Calculated properties

Measurements on unstrained LaTaN2O (alloy, Imma) find a band gap of 2.0 eV (optical measurement). Calculations on orthorhombic LaTaN₂O (Fmmm) (-1% uniaxial strain along [010]) with HSE06@PBE yield a calculated minimum direct band gap of 1.912 eV. With GLLB-SC, we obtain for monoclinic Sb₂AsPO₁₀ (C2) a calculated minimum direct band gap of 4.381 eV. With DFT (PBE), we obtain for rhombohedral RuCoNi₂Si₈ (R3̄m) (+3.6% biaxial strain in the (11-20) plane, other dimensions held) an average nearest-neighbor distance of 2.401 angstrom, a shortest Si–X distance (X in the first shell) of 2.363 angstrom and a distance from Si to its farthest first-shell neighbor of 3.090 angstrom. Calculations on GaAlP2 (P3m1) (at 2 GPa) with MS2 yield an average volume per atom of 20.2 Å³ per atom. Calculations on rhombohedral C₃Si₇ (R3m) with DFT (r2SCAN) yield a formation energy from the elements of 0.20 eV per atom. With DFT (r2SCAN), we obtain for NiCoO2 (R-3m) (on the lattice of PtCoO2) (remark: doubtful) a mean density of states in a window of roughly ±0.2 eV centred on EF of 1.579 states/eV per atom and a spin polarisation in the vicinity of the Fermi level of -37.36 %. Calculations on monoclinic YScSi₂O₇ (C2/m) (C2 order with 67% unlike pairs) with DFT (PBE) yield a ρ of 3.648 g/cc, an average nearest-neighbor distance of 1.740 angstrom, a cell parameter a of 10.44 angstrom, a unit-cell edge length b of 8.765 angstrom, a lattice parameter c of 6.756 angstrom and a lattice parameter β (conventional cell) of 117.2 degrees. Calculations on monoclinic Hf₃ZrSe₅Te₃ (Pm) with PBE+D3(BJ) yield a cell parameter a of 6.525 angstrom, a unit-cell edge length b of 3.790 angstrom, a lattice parameter c of 12.63 angstrom, a ρ of 7.468 g/cc, an average nearest-neighbor distance of 2.715 angstrom and a lattice parameter β (conventional cell) of 90.24 degrees. With DFT (LDA), we obtain for trigonal Ti₂NbS₂Se₄ (P3m1) a mean density of states in a window of roughly ±0.2 eV centred on EF of 0.426 states/eV per atom. Calculations on trigonal Cu₂InGaO₄ (P3̄m1) with DFT (PBEsol) yield a cell parameter a of 3.138 angstrom, a lattice parameter c of 11.54 angstrom, a ρ of 6.338 g/cc, an average nearest-neighbor distance of 1.899 angstrom, a shortest Ga–X distance (X in the first shell) of 2.047 angstrom and a distance from Ga to its farthest first-shell neighbor of 2.047 angstrom. Calculations on rhombohedral Cd₃BeS₃Se (R3m) with PET-OMAD-S (machine-learned potential) yield a bulk modulus B of 64 GPa. With DFT (r2SCAN), we obtain for TiZr5N6 (P-6m2) a formation energy from the elements of -1.90 eV per atom. With GFN1-xTB (tight binding), we obtain for orthorhombic MoW₃S₈ (Imm2) (-1.6% biaxial strain in the (001) plane) a hole effective mass mh* harmonically averaged over directions of 0.690 m0, a strain energy per atom of 4.207 meV per atom and an average in-plane stress (tensile positive) of -2.576 GPa. Calculations on CuAu-ordered Ga2SbAs (P-4m2) (+0.8% biaxial strain in the (100) plane) with PET-OMat-S (machine-learned potential) yield a lowest ω_opt(Γ) (< 0 if imaginary) of 65.83 cm^-1. Calculations on tetragonal MgMn₃S₄ (P4̄m2) with DFT (PBEsol) yield a net magnetization of 0.00 μ_B/atom. With r²SCAN+D3(BJ), we obtain for Re4Se3Te5 (Pm) an average volume per atom of 23.4 Å³ per atom. In the lab, BP (F-43m) shows a volume of 11.68 Å³/atom (diffraction). With r²SCAN+rVV10, we obtain for BP (P63/mmc) an average volume per atom of 16.1 Å³ per atom. With DFT (PBE), we obtain for cubic LiMg₂Ag (Fm3̄m) (+1.5% uniaxial strain along [111]) an average volume per atom of 18.8 Å³ per atom. Calculations on tetragonal PMnO₃ (P4mm) (at 5 GPa) with DFT (PBEsol) yield a cell parameter a of 3.673 angstrom, a lattice parameter c of 3.776 angstrom, a ρ of 4.364 g/cc, an average nearest-neighbor distance of 1.853 angstrom and an average distance from the Mn site to its first coordination shell of 1.742 angstrom. With PBE+D3, we obtain for trigonal tellurium (P3₁21) (-2.4% biaxial strain in the (0001) plane) a lowest ω_opt(Γ) (< 0 if imaginary) of 81.51 cm^-1. With DFT (PBEsol), we obtain for rhombohedral Si₅C₄Ge (R3m) (at 4 GPa) (remark: doubtful: the cell's symmetry or starting geometry may have kept it from a lower structure) a cell parameter a of 3.019 angstrom, a lattice parameter c of 45.68 angstrom, a ρ of 3.607 g/cc, an average nearest-neighbor distance of 1.921 angstrom, a shortest Si–X distance (X in the first shell) of 1.855 angstrom and a distance from Si to its farthest first-shell neighbor of 1.885 angstrom. Calculations on trigonal GaAlN₂ (P3m1) with HSE06@PBE yield a calculated bandgap energy of 3.99 eV. With PBE+D3(BJ), we obtain for trigonal ZrPtS₂Se₂ (P3̄m1) a mean density of states in a window of roughly ±0.4 eV centred on EF of 0.153 states/eV per atom, an isotropic shear modulus μ (Hill approximation) of 32.81 GPa, a Hill Young's modulus EH of 79.37 GPa, a single-crystal elastic constant C11 of 147.4 GPa, a single-crystal elastic constant C12 of 37.21 GPa and a single-crystal elastic constant C13 of 17.21 GPa. With DFT (LDA), we obtain for rock-salt LaN (Fm-3m) (+1.5% shear strain between [110] and [001]) a strain energy per atom of 0.941 meV per atom and a τ_shear of 1.118 GPa.